First-principles data

DFT-r2SCAN gives Ca2Au2PSb (space group P3m1) (at 2 GPa) a volume of 22.5 Å³ per atom.

DFT-PBEsol gives ZrGaZn2 (space group I4/mmm, no. 139) a density of states within about 0.2 eV of the Fermi level of 0.538 states/eV per atom, a mean Fermi velocity of 5.598 10⁵ m/s, a shear modulus (Hill average) of 40.21 GPa, a Young's modulus (Hill average) of 106.7 GPa, an elastic constant C11 of 171.7 GPa and an elastic constant C12 of 89.14 GPa.

DFT-HSE06 gives Co2RhAl (space group P4/mmm, no. 123) (remark: without LO-TO splitting) a highest zone-center phonon frequency of 296 cm⁻¹.

Stillinger-Weber (force field) predicts that CdHg3S3Se (space group R3m) has a bulk modulus of 62 GPa.

rVV10 gives Mo2TiS3Se3 (space group P3m1, no. 156) a bulk modulus of 46 GPa.

PET-OMAD-S (machine-learned potential) gives HfNb3Ti2N6 (space group P3m1, no. 156) a lowest optical phonon at the zone centre (negative if imaginary) of 75.80 cm⁻¹.

When Sr3V2O8 (R-3m) is measured, the volume is 14.10 Å³/atom (diffraction). DFT-PBEsol gives palmierite-type Sr3V2O8 a volume of 13.8 Å³ per atom.

r2SCAN+rVV10 gives TaPtS3Se (space group P3m1, no. 156) a lowest optical phonon at the zone centre (negative if imaginary) of 25.66 cm⁻¹.